compound	space group	system	theory	remark	result	experiment
InAl5As5Sb	Cm	-	DFT-LDA	-	calculated max. energy gap near EF 0.746 eV; calculated ε(lowest unoccupied) − ε(highest occupied) 0.746 eV	-
Hg2PCl2	C2/m	Cu_Hg (next to 1 Cl and 1 P), substitution level 1/12	DFT (r2SCAN)	-	calculated max. energy gap near EF 1.312 eV; calculated ε(lowest unoccupied) − ε(highest occupied) 0.410 eV	-
AlSc3O6	R-3	-	DD-r²SCANH	-	calculated max. energy gap near EF 7.442 eV; calculated ε(lowest unoccupied) − ε(highest occupied) 7.442 eV	-
Al2In4P3As3	R3	-	AM05	-	calculated max. energy gap near EF 0.687 eV; calculated ε(lowest unoccupied) − ε(highest occupied) 0.687 eV	-
Pb5S2SeTe2	C2/m	-	DFT (r2SCAN)	-	calculated max. energy gap near EF 0.814 eV; calculated ε(lowest unoccupied) − ε(highest occupied) 0.814 eV	-
AlBN2	P3m1	Ge substituting for B, 1 in 9	HSE06@PBE	-	calculated max. energy gap near EF 2.379 eV; calculated ε(lowest unoccupied) − ε(highest occupied) 1.109 eV; total spin moment ms of the cell 0.990 Bohr magnetons; maximum spin magnetic moment on a single atom 0.132 Bohr magnetons	-
In2CdSeTe3	P1	neutral Te_Cd, supercell size: 35 atoms	optB88-vdW	-	calculated max. energy gap near EF 0.568 eV; calculated ε(lowest unoccupied) − ε(highest occupied) 0.568 eV	-
Zn4K2SrRb5Ge4	Cm	well-separated dopants	HSE12s	-	calculated max. energy gap near EF 0.425 eV; maximum spin magnetic moment on a single atom 0.000 Bohr magnetons	-
HgI2 (mercury diiodide)	-	nanosheet	DFT (PBEsol)	-	calculated max. energy gap near EF 1.989 eV; calculated ε(lowest unoccupied) − ε(highest occupied) 1.989 eV	-
AlHfNbO6	P42nm	N substituting for O (site 1 of 3), 8.33% N	hybrid DFT (HSE06)	-	calculated max. energy gap near EF 2.663 eV; calculated ε(lowest unoccupied) − ε(highest occupied) 2.663 eV; total spin moment ms of the cell 1 Bohr magnetons; maximum spin magnetic moment on a single atom 0.700 Bohr magnetons	-
ZnCd2Mg2Te5	I-4m2	neutral V_Zn, supercell size: 50 atoms	M05	-	calculated max. energy gap near EF 1.984 eV; maximum spin magnetic moment on a single atom 0.246 Bohr magnetons	-
SnS	P21/m	Te substituting for S, 1 in 16	vdW-DF3-opt2	-	calculated max. energy gap near EF 0.350 eV; calculated ε(lowest unoccupied) − ε(highest occupied) 0.350 eV	undoped SnS (herzenbergite, Pnma): band gap = 1.1 eV (indirect)
Co2RhRb2S4	Fmmm	-	hybrid DFT (HSE06)	-	calculated max. energy gap near EF 1.602 eV; calculated ε(lowest unoccupied) − ε(highest occupied) 1.602 eV; maximum spin magnetic moment on a single atom 1.210 Bohr magnetons	-
ZnMgO2	Pmm2	neutral V_Zn (site 1 of 3), supercell size: 32 atoms	CAM-B3LYP	doubtful	calculated max. energy gap near EF 3.498 eV	ZnMgO2 (alloy, P63mc): band gap = 4.5 eV (film)
Zn2Fr2Te3	P-1	Sb_Te (3-fold site), substitution level 1/15	DFT (PBEsol)	-	calculated max. energy gap near EF 0.690 eV; calculated ε(lowest unoccupied) − ε(highest occupied) 0.000 eV	-
TlSnCl3 (thallium trichlorostannate)	P-1	Bi_Sn, substitution level 1/6	DD-PBE0	doubtful	calculated max. energy gap near EF 2.009 eV	-
Ga5Al3P3As5	P3m1	neutral Ga interstitial, 48-atom cell	DFT (r2SCAN)	-	calculated max. energy gap near EF 1.191 eV; calculated ε(lowest unoccupied) − ε(highest occupied) 0.000 eV	-
TiSc2SrO6	Pmn2_1	-	GW (G0W0 from r²SCAN)	-	calculated max. energy gap near EF 5.175 eV; calculated ε(lowest unoccupied) − ε(highest occupied) 5.175 eV	-
zinc metasilicate ilmenite	-	In_Si, substitution level 1/8	DFT (PBEsol)	-	calculated max. energy gap near EF 3.194 eV; calculated ε(lowest unoccupied) − ε(highest occupied) 0.000 eV	-
AlBP2	Pmn21	neutral Al vacancy, 32-atom cell	HISS	-	calculated max. energy gap near EF 1.046 eV; calculated ε(lowest unoccupied) − ε(highest occupied) 1.046 eV; total spin moment ms of the cell 1 Bohr magnetons; maximum spin magnetic moment on a single atom 0.330 Bohr magnetons	-
wolframite-type indium orthovanadate	-	Ru_In, substitution level 1/8	N12	-	calculated max. energy gap near EF 0.721 eV; calculated ε(lowest unoccupied) − ε(highest occupied) 0.244 eV	-
GaAl5N5P	Cm	neutral Al vacancy (site 2 of 5), 36-atom cell	hybrid DFT (HSE06)	-	calculated max. energy gap near EF 1.548 eV; calculated ε(lowest unoccupied) − ε(highest occupied) 0.221 eV; total spin moment ms of the cell 1 Bohr magnetons; maximum spin magnetic moment on a single atom 0.496 Bohr magnetons	-
Bi2Ca2Se5	P-3m1	-	r²SCAN+D3(BJ)-ATM	-	calculated max. energy gap near EF 1.258 eV; calculated ε(lowest unoccupied) − ε(highest occupied) 1.258 eV	-
Ga4As3Sb	Pmm2	-	DFT (r2SCAN)	-	calculated max. energy gap near EF 0.469 eV; calculated ε(lowest unoccupied) − ε(highest occupied) 0.469 eV	GaAs0.75Sb0.25 (alloy, F-43m): band gap = 1.08 eV (film, 300 K, photoemission)